Simulation summary

We ran PBE on ordered KPbP0.5Sb0.5 (11-20) (P3m1, No. 156) (4.4 Å film) and found that its ionisation energy is 3.53 eV.
We ran HSE06@PBE on a free-standing 2D crystal of ordered BiSbSe0.5Te2.5 (Pm, No. 6) (2 layers) (remark: doubtful) and found that its ionisation energy is 4.81 eV.
We ran PBE on CdIn4As4S (11-20) (R3m, No. 160) (6.5 Å film) and found that its ionisation energy is 5.03 eV.
When a free-standing 2D crystal of ordered GaTe0.5Se0.25S0.25 (Pm, No. 6) (2 layers) is calculated with PBE+D3(BJ) (remark: doubtful), the ionisation energy is 5.27 eV.
We ran optB88-vdW on ordered Sc0.6Al0.4N (110) (I4/mmm, No. 139) (6.5 Å film) and found that its ionisation energy is 3.67 eV.
When Hg3Zn2CdS3Se3 (10-10) (P31m, No. 157) (6.2 Å film) is calculated with r2SCAN+rVV10, the ionisation energy is 6.20 eV.
We ran r2SCAN+rVV10 on a free-standing 2D crystal of β-MgCl2 (2 layers) and found that its ionisation energy is 8.58 eV.
We ran PBE on Al2GaAs3 (100) (I-4m2, No. 119) (4.0 Å film) and found that its ionisation energy is 5.50 eV.
When α-Ga2O3 (0001) (9.1 Å film) is calculated with HSE06@PBE, the ionisation energy is 8.19 eV.
When a (11-20) thin film of ordered In0.5Ga0.5N (about 8 Å thick (on the ordered crystal's own axes)) is calculated with LDA, the ionisation energy is 5.72 eV.
When a free-standing 2D crystal of Ti3SSe5 is calculated with PBE, the ionisation energy is 6.20 eV.
When Ba2Bi2O2Se3 (010) (C2/m, No. 12) (4.2 Å film) is calculated with PBE, the ionisation energy is 4.81 eV.
When ordered GaP0.5Sb0.5 (11-20) (R3m, No. 160) (4.1 Å film) is calculated with r2SCAN+D3(BJ)-ATM, the ionisation energy is 5.39 eV.
We ran optB86b-vdW on the (010) surface of SiGe3 (Imm2) (19.6 Å film, hydrogen-capped) and found that its ionisation energy is 4.36 eV.
When the (110) surface of zinc-blende BP (F-43m) (6.4 Å film) is calculated with revPBE, the ionisation energy is 5.70 eV.
Experiment gives GaSb (F-43m) an ionisation energy of 4.91 eV. We ran r2SCAN on wurtzite GaSb (11-20) (P6_3mc, No. 186) (10.7 Å film) and found that its ionisation energy is 4.91 eV.
We ran RPBE+D3 on a (001) thin film of SiO2 (about 9 Å thick, with Se for the outermost O) and found that its ionisation energy is 6.44 eV.
When a sheet of Bi2S3 (R-3m) (3 layers) is calculated with LDA, the ionisation energy is 6.29 eV.
We ran r2SCAN+D3(BJ) on a free-standing 2D crystal of CrSiTe3 (R-3, No. 148) (1 layer) and found that its ionisation energy is 5.17 eV.
We ran PBEsol on Cd3SSeTe (010) (Imm2, No. 44) (8.9 Å film) and found that its ionisation energy is 5.47 eV.
When the (11-20) surface of ZnSnAsSb (R3m) (10.6 Å film) is calculated with rev-vdW-DF2, the ionisation energy is 4.91 eV.
When hexagonal GeO2 (0001) (7.6 Å film) is calculated with PBE+D3(BJ), the ionisation energy is 8.31 eV.
When ordered Cd0.5Zn0.5S (11-20) (P3m1, No. 156) (5.9 Å film) is calculated with LDA, the ionisation energy is 6.19 eV.
As measured, SnO2 (rutile, P42/mnm) has an ionisation energy of 8.5 eV. When rutile SnO2 (001) (4.8 Å film) is calculated with PBE0@PBE, the ionisation energy is 8.01 eV.
When a (010) thin film of CdAs (about 8 Å thick, with Bi for the outermost As) is calculated with r2SCAN, the ionisation energy is 4.22 eV.
We ran PBE+D3 on InGaAlSb3 (010) (Cm, No. 8) (13.3 Å film) and found that its ionisation energy is 4.44 eV.
We ran PBE on Ge2Si (100) (Pmn2_1, No. 31) (8.0 Å film, hydrogen-capped) and found that its ionisation energy is 4.59 eV.
When Ga3PAsSb (11-20) (P3m1, No. 156) (4.1 Å film) is calculated with PBEsol, the ionisation energy is 5.20 eV.
In the lab, AlAs (F-43m) shows an ionisation energy of 6 eV. When wurtzite AlAs (10-10) (14.0 Å film) is calculated with PBE, the ionisation energy is 5.32 eV.
When a free-standing 2D crystal of Si4H is calculated with optB86b-vdW, the ionisation energy is 4.94 eV.
We ran PW91 on a (110) thin film of BaTe (about 10 Å thick, with Pb for the outermost Ba) and found that its ionisation energy is 5.31 eV.
When ordered Cd0.75Zn0.25Se0.5Te0.5 (010) (Cm, No. 8) (6.6 Å film) is calculated with HSE06@PBE, the ionisation energy is 5.94 eV.